monoclinic Ba4SiI4 (C2/m)
functional: LDA
calculated band-gap energy: 0.55 eV

trigonal Sn9Si2C (P3m1)
functional: PBEsol
volume per atom: 28.6 A^3/atom

rhombohedral niobium sulfide NbS2 (R-3m), uniaxially strained by -1% along [11-20]
functional: r²SCAN+rVV10
N(E) within ~0.2 eV of EF: 0.599 states/eV per atom
average band velocity magnitude at EF: 4.443 10⁵ m/s
ΔE vs. the undeformed cell: 0.868 meV per atom
uniaxial tensile stress (negative in compression): -1.399 GPa

cubic sodium selenide Na2Se (Pn-3m)
functional: AM05
remark: doubtful
direction-averaged hole mass mh (harmonic mean): 1.144 m_0

Pb2Zn2Se3Te (C2)
functional: HSE06
remark: doubtful
direction-averaged hole mass mh (harmonic mean): 0.557 m_0

tetragonal Ba2TaGeO6 (P4/mmm), at the lattice parameters of Ba2TaSnO6
functional: r²SCAN
N(E) within ~0.2 eV of EF: 0.080 states/eV per atom
Hill-averaged shear modulus GH: 75.88 GPa
Young's modulus E in the Hill approximation: 181.5 GPa
elastic stiffness c11: 224.7 GPa
elastic stiffness c12: 68.64 GPa
elastic stiffness c13: 55.13 GPa

orthorhombic silver cadmium gallium sulfide AgCd2GaS4 (Pmn21)
functional: r²SCAN
a-axis lattice constant: 8.176 Å
cell length b: 6.928 Å
lattice constant c: 6.635 Å
mass density: 4.690 g/cc
mean nearest-neighbor separation: 2.380 Å
shortest Ag–X distance (X in the first shell): 2.558 Å
measured: a = 8.139, b = 6.939, c = 6.601 Å (on the paper's own axes), density 4.726 g/cm³ (orthorhombic, X-ray density)

rhombohedral CaCu2In intermetallic (R-3m)
functional: MACE-MPA-0 (machine-learned potential)
ΔEf: -0.16 eV atom⁻¹

wurtzite GaSb
functional: r²SCAN
volume per atom: 28.8 A^3/atom

tetragonal Mg2Pt9Pd intermetallic (P4/mmm)
functional: PET-OMat-S (machine-learned potential)
Hill-averaged shear modulus GH: 68.26 GPa
Young's modulus E in the Hill approximation: 183.1 GPa
elastic stiffness c11: 250.7 GPa
elastic stiffness c12: 169.6 GPa
elastic stiffness c13: 158.3 GPa
elastic stiffness c33: 258.5 GPa

monoclinic Ni3Cu2Co2 intermetallic (C2/m)
functional: WC
magnetic moment per atom: 0.67 μB/atom

orthorhombic H5NCl2 (Imm2)
functional: HSE06+D3
remark: doubtful
direction-averaged hole mass mh (harmonic mean): 1.777 m_0

Pt3CuNiAl3 (I4mm), +2% biaxial strain in the (100) plane
functional: r²SCAN
volume per atom: 14.3 A^3/atom

tetragonal Ti5Ru3 intermetallic (P4/mmm), +0.8% isotropic strain within the (100) plane
functional: optB88-vdW
N(E) within ~0.2 eV of EF: 0.721 states/eV per atom

trigonal silver gold nickel antimonide AgAuNiSb (P3m1)
functional: PET-OMat-S (machine-learned potential)
remark: doubtful: the cell is unstable against strain in DFT
elastic stiffness c11: 83.93 GPa
elastic stiffness c12: 84.60 GPa
elastic stiffness c13: 71.05 GPa
elastic stiffness c33: 82.41 GPa
elastic stiffness c44: -88.05 GPa

cubic Mo3W5 intermetallic (Im-3m), at the lattice parameters of Nb3W5
functional: HSE06
calculated band-gap energy: 0.00 eV

Au2GaPb2 (Cmc21)
functional: PBEsol
calculated band-gap energy: 0.00 eV

cubic ytterbium arsenide YbAs (Fm-3m)
functional: HISS
volume per atom: 25.5 A^3/atom
measured: volume 23.12 Å³/atom (diffraction)

tetragonal scheelite BiVO4 (I41/a)
functional: r²SCAN
direction-averaged hole mass mh (harmonic mean): 1.175 m_0

tetragonal Ta3NbMo4 intermetallic (P4/mmm)
functional: PET-OMat-S (machine-learned potential)
remark: without LO-TO splitting
top zone-centre optical mode: 238 cm⁻¹

monoclinic manganese phosphide Mn4P3 (C2/m), at a pressure of 12 GPa
functional: PBEsol
volume per atom: 10.7 A^3/atom

rhombohedral HgZn4Se2Te3 (R3m)
functional: MACE-MPA-0+D3(BJ) (machine-learned potential)
ΔEf: -0.39 eV atom⁻¹

rhombohedral La2SeH4 (R-3m)
functional: MACE-MPA-0 (machine-learned potential)
ΔEf: -1.06 eV atom⁻¹

WIr4 (I4/m), on the lattice of WAu4
functional: r²SCAN
mean nearest-neighbor separation: 2.812 Å
average distance from the Ir site to its 12 nearest neighbors: 2.893 Å